Calculated properties

antifluorite potassium selenide [Fm$\bar{3}$m] by PET-OMAD-S (machine-learned potential) => volume 36.8 Å^3/atom; vs measured: volume = 37.69 Å³/atom (diffraction)